Formula	Space group	System	Functional	Remark	Result	measured
tetragonal V2Al5	P4/mbm	(100) surface plane, slab thickness = 9.0 Å	revPBE	-	density of states within about 0.2 eV of the Fermi level 0.920 states/eV per atom	-
trigonal AlBN2	P3m1	(11-20) surface plane, slab thickness = 4.3 Å	PBE0@PBE	-	ionization energy 6.15 eV	-
triclinic SnGeSi4	P-1	-	HSE06	doubtful: it includes the strain energy of another functional's geometry	energy of mixing from GeSi2 and SnSi2 in the C2/m structure 3.899 meV/atom	-
Ca3BN3	P4/mmm	neutral Ca vacancy (6-fold site), 28-atom cell, from the pure elements	PBE	-	defect formation energy 4.90 eV	-
orthorhombic platinum silicide	Pnma	-	PBEsol	-	volume 14.9 Å³/atom	volume = 14.79 Å³/atom (diffraction)
trigonal SnGe5Si2	P3m1	Sb-on-Sn substitution, 1-in-4 replacement	PET-OMAD-S (machine-learned potential)	-	substitution energy 0.30 eV	-
trigonal Ga3P2As	P3m1	S-on-P substitution (site 2 of 2), 1-in-8 replacement	PET-OMat-S (machine-learned potential)	-	substitution energy 0.08 eV	-
orthorhombic WMoN2	Pmm2	neutral missing N atom (next to 2 Mo and 4 W), calculated in a cell of 32 atoms	r2SCAN	-	density of states within about 0.4 eV of the Fermi level 0.453 states/eV per atom	-